DFT results

## triclinic Rb2Cr2O7 in P-1
r2SCAN meta-GGA results
volume: 17.9 Å³ per atom
measured: Rb2Cr2O7 (C2/c): volume 17.69 Å³/atom (diffraction)

## PbSn4S8 in #166
HSE06 hybrid DFT results
theoretical band gap: 0.00 eV